In experiments on Cs2LiLaCl6 (elpasolite (cubic K2NaAlF6 type), Fm-3m) at ambient pressure, a = 10.724 Å (powder X-ray diffraction). In experiments on Cs2LiLaCl6 (elpasolite, Fm-3m), the density is 3.3 g/cm³ (single crystal, Ce-doped). DFT-PBE gives elpasolite CLLC (1.5 GPa) an a of 10.61 angstrom, a density of 3.477 g/cc, a nearest-neighbor distance averaged over all atoms of 2.810 angstrom and a mean bond length between the La site and its 6 nearest neighbours of 2.754 angstrom.

In the lab, unstrained Se (P3121) shows a band gap of 1.74 eV. SCAN predicts that trigonal Se (selenium) in P3_121, trigonal (biaxially strained by +1.5% in the (0001) plane) has a calculated band gap of 0.80 eV.

MACE-MPA-0+D3(BJ) (machine-learned potential) gives tetragonal PbTiO2Se in P4/mmm, tetragonal a G_Hill of 54.75 GPa, a VRH-averaged elastic modulus E of 140.6 GPa, a C11 of 240.9 GPa, a C12 of 118.4 GPa, a C13 of 30.12 GPa and a C33 of 176.3 GPa.

PET-MAD-S 1.6 (machine-learned potential) gives hexagonal SiC (silicon carbide) in P-6m2, hexagonal an energy difference ΔE with respect to the zincblende phase of 1415 meV atom⁻¹.

DFT-PBE predicts that hexagonal TaFe6Si6 in P6/mmm, hexagonal (remark: not the ground state) has a net spin moment of 0.56 μB per atom.

DFT-r2SCAN gives cubic V3W in Fm-3m, cubic a mean density of states in a window of roughly ±0.2 eV centred on E_F of 1.341 states/eV per atom and an average electron speed at the Fermi level of 4.443 10⁵ m/s.

PET-OMAD-S (machine-learned potential) predicts that tetragonal InGa5Sc2N8 in P-42m, tetragonal (uniaxially strained by +1% along [001]) has a volume of 12.6 A^3/atom.

DFT-r2SCAN predicts that monoclinic HfWTi2O8 in Cm, monoclinic (ε = +4.5% along [010], all other strain components zero) has a nearest-neighbor distance averaged over all atoms of 1.920 angstrom, a minimum distance from O to its nearest neighbors of 1.763 angstrom and a distance from oxygen to the furthest atom in its first coordination sphere of 2.286 angstrom.

DFT-PBE predicts that TaNbP2 in Imm2 has a formation energy of -1.01 eV per atom.

PBE+U predicts that double perovskite MgGd2TiO6 has an a of 5.397 angstrom, a cell length b of 5.662 angstrom, a unit cell dimension c of 9.438 angstrom and a lattice angle β of the conventional cell of 124.7 degrees.

WC predicts that CdHgSeTe in I-4m2 (remark: doubtful: it includes the strain energy of another functional's geometry) has a formation energy of -0.26 eV per atom.

DFT-PBE gives hexagonal SnSiO4 in P6_3, hexagonal (remark: doubtful: it includes the strain energy of another functional's geometry) a formation energy of -1.98 eV per atom.

MACE-MPA-0 (machine-learned potential) predicts that trigonal GeV2C2Sn in P3m1, trigonal has a lowest optical-branch frequency at the BZ center (negative for an imaginary mode) of 60.82 1/cm.

DFT-r2SCAN gives orthorhombic Zn3PAs in Cmme, orthorhombic (8 GPa) an a of 7.764 angstrom, a cell length b of 8.011 angstrom, a unit cell dimension c of 5.600 angstrom, a density of 5.759 g/cc, a nearest-neighbor distance averaged over all atoms of 2.393 angstrom and a minimum distance from P to its nearest neighbors of 2.370 angstrom.

DFT-PBEsol gives α-LiH2N (4 GPa) (remark: doubtful) a hole effective mass (harmonic mean over directions) of 3.433 m_0.

DFT-PBEsol gives monoclinic HfTiSi2 in P2_1/m, monoclinic an a of 5.100 angstrom, a cell length b of 3.685 angstrom, a unit cell dimension c of 6.674 angstrom, a density of 7.482 g/cc, a nearest-neighbor distance averaged over all atoms of 2.516 angstrom and a lattice angle β of the conventional cell of 91.03 degrees.

In the lab, HfO2 (monoclinic, P21/c) shows a smallest direct gap of 5.61 eV (powder, 300 K, diffuse reflectance). PBE0 gives monoclinic HfO2 (hafnium oxide) in C2/m, monoclinic a calculated direct gap E_g,dir of 7.646 eV.

PET-OMat-S (machine-learned potential) predicts that hexagonal Ta2NbN3 in P-6, hexagonal has a G_Hill of 175.4 GPa, a VRH-averaged elastic modulus E of 440.2 GPa, a C11 of 504.3 GPa, a C12 of 213.0 GPa, a C13 of 159.9 GPa and a C33 of 622.8 GPa.

Experiment gives unstrained SrTiO3 (cubic perovskite, Pm-3m) a highest zone-centre phonon of 546.1 cm⁻¹ (single crystal, 300 K, FTIR reflectivity). DFT (LDA) gives tausonite (strontium titanate) (biaxially strained by +1.6% in the (001) plane) (remark: without LO-TO splitting) a highest-frequency Γ mode without LO–TO splitting of 562 1/cm.

Experimentally, GeO2 (P42/mnm) at ambient pressure has a static permittivity of 14.5 (single crystal, in the basal plane, infrared reflectance). DFT-PBEsol gives rutile germanium dioxide in P4_2/mnm, tetragonal (12 GPa) a low-frequency dielectric constant of 12.4.

LAK predicts that tetragonal Cd2SSe in P-4m2, tetragonal has a formation energy of -0.88 eV per atom.

GW (G0W0@PBE) predicts that NaLiTa2O4 in P-3m1 (+1.6% biaxial strain in the (0001) plane) has a calculated band gap of 1.91 eV.

HSE06@PBE gives trigonal InGaB2N4 in P3m1, trigonal a calculated band gap of 1.73 eV.

PET-OMat-S (machine-learned potential) predicts that IrRh in Pmm2 has a formation energy of -0.03 eV per atom.

rev-vdW-DF2 predicts that trigonal WMoSe2Te2 in P3m1, trigonal has a volume of 22.9 A^3/atom.

rigid-ion Morse (force field) gives BaSrO2 in R-3m a lowest optical-branch frequency at the BZ center (negative for an imaginary mode) of 105.2 1/cm.

As measured, HfSi2 (Cmcm) has a volume of 16.23 Å³/atom (diffraction). DFT-r2SCAN gives cubic HfSi2 (hafnium disilicide) in Fm-3m, cubic a volume of 20.2 A^3/atom.

PET-OMat-S (machine-learned potential) predicts that NaAgCl2 in R-3m has a configurational energy (P3m1 ordering taken as zero) of 1.876 meV atom⁻¹.

rev-vdW-DF2 predicts that rhombohedral Na4HgP2 in R-3m, rhombohedral has an average electron effective mass of 0.21 m_0.

DFT-PBE predicts that triclinic KBa3Cr8As8 in P-1, triclinic has an a of 7.512 angstrom, a cell length b of 7.863 angstrom and a unit cell dimension c of 8.747 angstrom.

DFT-PBEsol gives rhombohedral Ti2Si3C5 in R3m, rhombohedral (biaxially strained by +2.4% in the (0001) plane) a calculated band gap of 1.02 eV.

DFT-PBE predicts that orthorhombic Hf2ZrO6 in Immm, orthorhombic has an a of 3.597 angstrom, a cell length b of 5.088 angstrom, a unit cell dimension c of 10.79 angstrom, a density of 9.150 g/cc and a nearest-neighbor distance averaged over all atoms of 2.197 angstrom.